First-principles data

We ran HSE06 on a ruthenium atom occupying a silicon lattice site in wurtzite-stannite MgCu2SiS4 (on 1 of 4 sublattice sites) (remark: doubtful) and found that its calculated largest spacing between adjacent energy levels near the Fermi level is 1.574 eV. Experiment gives undoped MgCu2SiS4 (Pmn21) a band gap of 3.2 eV (powder, UV/Vis/NIR diffuse reflectance).
We ran PBEsol on boron carbide (B13C2) and found that its mean density of states in a window of roughly ±0.4 eV centred on E_F is 0.220 states/eV per atom.
When a silicon atom occupying an antimony lattice site in tetragonal FrMnSb (P4/nmm) (on 1 of 8 sublattice sites) is calculated with PBEsol, the substitution energy is 1.18 eV.
We ran LDA on a (100)-oriented surface of orthorhombic ZrNiGe (Pnma) (thickness t = 9.8 Å) and found that its electron work function is 4.63 eV.